Simulation summary

DFT-PBEsol run on LaPtZn (space group P-6m2) finished: lowest ω_opt(Γ) (< 0 if imaginary) = 74.30 1/cm
DFT-HSE06 run on V2NP (space group P63/mmc) finished: lowest ω_opt(Γ) (< 0 if imaginary) = 138.8 1/cm
r2SCAN+D3(BJ) run on Li2TeI6 (space group R-3) finished: effective mass of electrons = 1.34 mₑ
vdW-DF-cx run on AgAuSn8 (space group C222) finished: DOS near EF (about ±0.2 eV) = 0.464 states/eV per atom
PBEsol+D3(BJ) run on In2AlN3 (space group P3m1), -1% biaxial strain in the (0001) plane finished: theoretical electronic band gap = 0.27 eV
PET-OMAD-S+D3(BJ) (machine-learned potential) run on NbSe2Br2 (space group C2/m) (remark: doubtful: it relaxed to a cell whose proportions differ from the given one's by over 8%) finished: V/N = 22.9 Å³ per atom; vs measured: volume = 25.58 Å³/atom (293 K, diffraction)
DFT-PBEsol run on Cd2AsCl (space group I-42d) (remark: doubtful) finished: relative permittivity εr (electronic contribution, averaged over directions) = 7.801, polarization-averaged long-wavelength refractive index = 2.793
vdW-DF run on Hf5ZrO3 (space group P31m) finished: formation energy = -1.81 eV/atom